Simulation summary

Calculations on the Cs2RbFeF6(110) surface (Fm-3m) (thickness t = 9.7 Å) with PBEsol+DMFT yield a calculated band-gap energy of 5.42 eV.
Experimentally, Ge2Sb2SeTe4 (alloy, R-3m) has a band gap of 0.59 eV (film, FTIR reflectance and ellipsometry). Calculations on the Ge2Sb2SeTe4(010) surface (Cm) (thickness t = 11.8 Å) with HSEsol yield a calculated band-gap energy of 1.10 eV.
In the lab, Cd0.6Mg0.4Te (alloy, F-43m) shows a band gap of 2.35 eV (film, 5 K). With HSE06, we obtain for Mg2Cd3Te5 (I-4m2) a calculated band-gap energy of 2.14 eV.
Calculations on KAgInCl6 (C2) with r2SCAN yield a calculated band-gap energy of 0.00 eV.
Calculations on SrCaAuAg (F-43m) with HISS yield a calculated band-gap energy of 0.00 eV.
In the lab, WSSe (P3m1) shows an optical gap of 1.89 eV (film, 1 layer, 4 K, reflectance contrast and photoluminescence). With r2SCAN+D3(BJ), we obtain for an atomically thin sheet of WSSe (Pm) (4-layer stack) a calculated band-gap energy of 1.18 eV.
Calculations on La3Ru2Cu4 (C2/m) with r2SCAN yield a calculated band-gap energy of 0.00 eV.
Calculations on YCsSe2 (R-3m) with HSE06 yield a calculated band-gap energy of 2.62 eV.
Calculations on Cu2Al2Se2TeS (P1) with PBEsol yield a calculated band-gap energy of 0.95 eV.
With HSE06, we obtain for the (110) surface of CoPd3 (P4/mmm) (7.6 Å film) a calculated band-gap energy of 0.00 eV.
As measured, bulk SnS1.2Se0.8 (alloy, P-3m1) has an optical gap of 1.71 eV (300 K, piezoreflectance). Calculations on an atomically thin sheet of Sn5S6Se4 (C2/m) (layer count 1) with HSE06+D3 yield a calculated band-gap energy of 1.83 eV.
With HSE03, we obtain for Pt4NiAg (P4/mmm) a calculated band-gap energy of 0.00 eV.
Calculations on an atomically thin sheet of UNI (P4/nmm) (2-layer stack) with LDA+U yield a calculated band-gap energy of 0.88 eV.
Calculations on the BaPt2GeBi(100) surface (P2_1/m) (thickness t = 4.8 Å) with HSE06 yield a calculated band-gap energy of 0.00 eV.
Calculations on Ca10N4SeS3 (P1) with DD-RSH-CAM yield a calculated band-gap energy of 2.81 eV.
With HSE06, we obtain for the In3Ga2As2Sb3(11-20) surface (R3m) (thickness t = 4.4 Å) a calculated band-gap energy of 1.80 eV.